First-principles data

formula, space group, system, functional, remark, result, experimental value
InAlN2, P3m1, "neutral Al-on-In antisite (site 2 of 4), 48-atom cell", HSE06+D3(BJ), -, calculated widest gap near the Fermi level 1.548 eV; calculated gap between filled and empty levels 1.548 eV, "Al0.5In0.5N (alloy, wurtzite, P63mc): optical gap 2.56 eV (film, sputtered on sapphire, degenerate n-type 10^20-10^21 cm-3, Burstein-Moss shifted)"
YTaSe2S4, #6, -, r2SCAN+D3(BJ), -, volume 22 Å³ per atom, -
chalcopyrite CuInSe2, I-42d, "(110) surface, 6.1 Å film", PBEsol, -, ionization potential 5.1 eV, "CuInSe2 (I-42d): ionisation energy 5.65 eV (single crystal, (011) face, photoelectron spectroscopy)"
BaS2, #65, -, PBE, -, lattice constant a 4.322 Å; lattice constant b 10.03 Å; lattice constant c 4.267 Å; density 3.618 g/cm³; mean distance to the nearest neighbour 2.505 Å; shortest distance between two atoms 2.147 Å, "BaS2 (YbS2 type, C2/c): density 3.84 g/cm³ (single crystal, X-ray density, X-ray diffraction)"
alpha-MoSi2, -, "(001) surface, film thickness 11.7 Å", vdW-DF-cx, -, work function 4.6 eV, MoSi2 (I4/mmm): work function 4.73 eV
NbP, #109, "neutral hydrogen interstitial defect (H_i), phosphorus-rich, 36 atoms/cell", PBEsol, -, defect formation energy -0.3 eV, -
rocksalt PbTe, #225, "neutral lead antisite on the tellurium site (Pb_Te), tellurium-rich, 32 atoms/cell", rev-vdW-DF2, doubtful: it includes the strain energy of another functional's geometry, defect formation energy 3.1 eV, -
ScZn2, #141, "(001) surface, film thickness 11.8 Å", LDA, -, work function 3.6 eV, -
Li2CuMoWO8, P1, -, r2SCAN, -, largest spin moment on one atom 0.680 μB, -
rocksalt SrS, #225, -, PET-MAD-S 1.6 (machine-learned potential), -, volume 28 Å³ per atom, volume 27.27 Å³/atom (diffraction)
Al4B2O, Cm, -, SCAN, doubtful: it includes the strain energy of another functional's geometry, energy of formation -0.4 eV per atom, -
ordered Mg0.75Zn0.25O, #187, "neutral interstitial zinc (Zn_i), periodic cell with 32 atoms", PBE0@PBE, -, calculated widest gap near the Fermi level 3.246 eV; calculated gap between filled and empty levels 3.246 eV, -
ordered Cd0.5Zn0.5ClBr, #8, "two-dimensional crystal, 2-layer-thick film", PBE+D3(BJ), -, cleavage energy 0.2 J/m², -
Au4O3S3, C2, -, LDA, without LO-TO splitting, top optical phonon 546 cm⁻¹, -
BaSrSbVO6, F-43m, "Rb substituting for Sr, 1 in 4", PBEsol, doubtful, density of states within about 0.4 eV of the Fermi level 0.398 states/eV per atom; spin polarisation near the Fermi level 96.28 %, -
YScInN3, #107, -, LDA, doubtful, mean electron mass 0.26 electron masses, -